{"formula": "CaSnTi2O6", "sg": "P4/mmm, tetragonal", "xc": "LDA (VWN)", "directional harmonic mean hole mass ⟨1/mh*⟩⁻¹ [m₀]": 0.810}
{"formula": "Ti4Nb4C5", "sg": "Cm", "xc": "PET-OMat-S (machine-learned potential)", "remark": "without LO-TO splitting", "top zone-centre optical mode [cm-1]": 673}
{"formula": "Mn4N", "sg": "Pm-3m", "xc": "DFT-LDA", "magnetic moment per atom [μ_B/atom]": 0.32, "measured": "saturation moment per atom = 0.2 μB (0 K)"}
{"formula": "manganese selenide", "sg": "Fm-3m, cubic", "case": "external pressure of 3 GPa", "xc": "GGA-PBEsol", "magnetic moment per atom [μ_B/atom]": 2.13}
{"formula": "ordered MgS0.5Se0.5", "sg": "P-4m2, tetragonal", "case": "+1% axial strain in the [110] direction", "xc": "GGA-PBEsol", "static k value": 7.0}
{"formula": "ordered Sn0.5Ge0.5Te2", "case": "isolated sheet", "xc": "MS2", "N(E) within ~0.2 eV of EF [states/eV per atom]": 0.599}
{"formula": "cubic strontium titanate", "sg": "Pm-3m, cubic", "case": "+1% (001) biaxial strain, out-of-plane dimension fixed", "xc": "rigid-ion Morse (force field)", "total energy per atom referenced to zero strain [meV per atom]": 2.765, "average in-plane normal stress (+ tensile, − compressive) [GPa]": 3.572}
{"formula": "ordered In0.5Al0.5Sb", "sg": "R3m, rhombohedral", "case": "biaxially strained by +1.5% in the (0001) plane", "xc": "PW91", "calculated Eg (direct) [eV]": 0.166}
{"formula": "alpha-cristobalite SiO2", "sg": "P41212", "xc": "GGA-PBEsol", "V/N [Å³ per atom]": 14.9, "measured": "volume = 14.35 Å³/atom (diffraction)"}
{"formula": "Ba2FeMoSe6", "sg": "I4/m, tetragonal", "case": "external pressure of 4.5 GPa", "xc": "GGA-PBEsol", "remark": "doubtful", "magnetic moment per atom [μ_B/atom]": 0.20}
{"formula": "Sn6SSe3Te2", "sg": "Pm, monoclinic", "case": "at the lattice parameters of Pb6SSe3Te2", "xc": "GGA-PBEsol", "remark": "doubtful: the gap is so narrow that the bands may be crossed or inverted", "calculated VBM–CBM gap [eV]": 0.13}
{"formula": "Bi3Sb", "sg": "Cm, monoclinic", "case": "+1.5% axial strain in the [100] direction", "xc": "GGA-PBE", "unit cell dimension a [Å]": 8.542, "b lattice parameter [Å]": 4.530, "unit cell dimension c [Å]": 7.822, "theoretical density [g/cm³]": 8.649, "mean nearest-neighbour (NN) spacing [Å]": 3.046, "minimum first-shell coordination distance d_min of Sb [Å]": 3.022}
{"formula": "cubic lead titanate", "sg": "Pm-3m, cubic", "case": "Pmmm initial structure", "xc": "HSEsol", "calculated Eg (direct) [eV]": 2.701}
{"formula": "BaCoFeF7", "sg": "C2, monoclinic", "xc": "PBE+U", "magnetic moment per atom [μ_B/atom]": 0.00}
{"formula": "Hf2NbN3", "sg": "Cmmm", "xc": "r2SCAN+rVV10", "remark": "doubtful", "N(E) within ~0.4 eV of EF [states/eV per atom]": 0.354}
{"formula": "lithium aluminum disulfide", "sg": "P3m1, trigonal", "case": "biaxially strained by -3% in the (0001) plane", "xc": "GGA-PBEsol", "remark": "without LO-TO splitting", "top zone-centre optical mode [cm-1]": 581}